First-principles data

When Al4P3N (P-43m) is calculated with DFT-PBEsol, the mean phonon thermal conductivity κ_ph at a temperature of 300 K is 43.54 W/mK and the orientation-averaged phonon thermal conductivity at room temperature for isotopically pure material is 43.54 W/mK.
When the Sr-Y-Au-Ga compound SrYAu2Ga2 (P-3m1, no. 164) is calculated with DFT-PBEsol, the lowest ω_opt(Γ) (< 0 if imaginary) is 68.11 cm⁻¹, the phonon-limited basal-plane resistivity at room temperature is 24.81 micro-ohm cm, the c-axis resistivity due to electron-phonon scattering at room temperature is 32.00 micro-ohm cm, the electron-phonon coupling constant λ is 0.365 and the electron mean free path λ (300 K) is 6.633 nm.
We ran PET-OMat-S (machine-learned potential) on Li4AgCl5 (R3m) and found that its lowest ω_opt(Γ) (< 0 if imaginary) is 26.82 cm⁻¹.
When CaCo2O6 (P-31m) (+2.25% uniaxial strain along [11-20], other dimensions held) is calculated with DFT-HSE06 (remark: doubtful: the cells may be in different spin or electronic states, so their differences needn't come from the stated change), the max. atomic spin moment m_s is 0.988 μ_B, the strain-induced change in total energy is -25.01 meV/atom and the longitudinal stress in uniaxial tension (+) or compression (−) is 0.471 GPa.
When the lithium oxide LiO (P-6m2, no. 187) is calculated with DFT-PBEsol, the volume is 8.2 Å^3/atom. Experiment gives LiO (P63/mmc) a volume of 8.47 Å³/atom (diffraction).
When Al6PAs5 (C222, no. 21) (+1.5% biaxial strain in the (001) plane, other dimensions held) is calculated with DFT-HSE06, the theoretical smallest valence-to-conduction band gap at the same k-point is 2.073 eV.
When the Ni-Cu-Zn-Al compound NiCuZnAl (F-43m, no. 216) is calculated with DFT-HSE06, the E_form is -0.34 eV atom⁻¹.
When the sodium cadmium phosphide NaCdP (P4/nmm, no. 129) is calculated with DFT-r2SCAN, the hole effective mass (harmonic mean over directions) is 0.234 m_e.